DFT results

According to HSE06, Zn4S3Se (Pmm2) has a calculated minimum vertical band gap of 2.879 eV. According to r2SCAN, Zr4GeC2As (P-6m2) has a basal-plane ρ$_{e}$-ph at 300 K of 26.99 μΩ·cm, a phonon-limited resistivity along the c axis at 300 K of 96.70 μΩ·cm, a dimensionless electron–phonon coupling λ$_{el}$-ph of 0.365 and an electron mean free path λ (300 K) of 6.406 nm. According to SevenNet-0 (machine-learned potential), trigonal RhIrBaO$_{6}$ (P312, #149) (+1% [0001] uniaxial strain) (remark: without LO-TO splitting) has a highest-frequency Γ mode without LO–TO splitting of 590 cm-1. At the LDA level, orthorhombic Fe$_{2}$Mn (Cmcm, #63) (ε$_{biax}$ = +2.4% in the (100) plane, all other strains zero) shows an electronic density of states near the Fermi level (within about 0.2 eV) of 1.291 states/eV per atom. At the HSE06 level, Pt2Si (I4/mmm) (+3.6% shear strain between [110] and [001]) shows a calculated energy gap of 0.00 eV. At the r²SCAN+SOC level, orthorhombic Zr$_{3}$MgN (Pmmm, #47) (-1.2% isotropic strain within the (100) plane) shows an electronic density of states near the Fermi level (within about 0.2 eV) of 0.484 states/eV per atom, a strain-induced change in total energy of 4.382 meV per atom and a mean biaxial stress (tension positive) of -3.096 GPa. According to r2SCAN, Ba2CuIrGe6 (Amm2) has a ΔE$_{f}$ of -0.46 eV/atom. According to LDA, monoclinic BiLaK$_{2}$S$_{4}$ (P2/m, #10) (remark: doubtful) has an electron effective mass m* of 0.39 m₀. According to BEEF-vdW, monoclinic Sr$_{2}$P$_{2}$O$_{7}$ (distrontium diphosphate) (C2/m, #12) has a ΔE$_{f}$ of -2.82 eV/atom. As measured, NiTa2 (I4/mcm) has a volume of 15.69 Å³/atom (diffraction). At the PET-OMat-S (machine-learned potential) level, orthorhombic NiTa$_{2}$ (Fmmm, #69) shows a mean atomic volume of 15.7 A^3/atom. According to r2SCAN, trigonal V$_{3}$WN$_{4}$ (P3m1, #156) has an electronic density of states near the Fermi level (within about 0.2 eV) of 0.594 states/eV per atom. At the PET-OMat-S (machine-learned potential) level, cubic GaAuYHg (F$\bar{4}$3m, #216) (in the MgYAuGa lattice) shows a lowest zone-center optical phonon frequency (negative if imaginary) of 83.15 cm-1.